Simulation summary

Compound & Symmetry & observed & Functional & Remark & ΔE$_{f}$ [eV per atom] \\
\hline
HfRh & Pmma, no. 51 & HfRh (Pm-3m): formation enthalpy = -192 kJ/mol (give or take 0.023) & r2SCAN+SOC & doubtful: it includes the strain energy of another functional's geometry & -0.89 \\
LaInCdTeSe$_{2}$ & Pm, no. 6 & - & r²SCAN & - & -1.15 \\
MgNa$_{2}$SnS$_{4}$ & P$\bar{4}$2m, no. 111 & - & SOGGA & - & -0.90 \\
LaPb$_{2}$BiO$_{6}$ & R$\bar{3}$, no. 148 & - & LDA & doubtful: it includes the strain energy of another functional's geometry & -1.69 \\
MnGeF$_{4}$ & R$\bar{3}$m, no. 166 & - & r2SCAN+rVV10 & - & -2.42 \\
SiSb$_{4}$S$_{7}$ & P$\bar{3}$m1, no. 164 & - & r2SCAN+rVV10 & - & -0.24 \\
A15 Ti$_{3}$Ir & Pm$\bar{3}$n, no. 223 & - & r²SCAN & - & -0.62 \\
BeCuSn2As4 & I-4 & - & MS-PBEl & doubtful: it includes the strain energy of another functional's geometry & -0.08 \\